Calculated properties

Hg4SSe2Te in C2/m; DFT-PBEsol; elastic Debye temperature 171.2 K
ScRbO2 in P63/mmc; DFT-PBEsol; volume 16.3 Å³/atom [measured: volume 14.63 Å³/atom (diffraction)]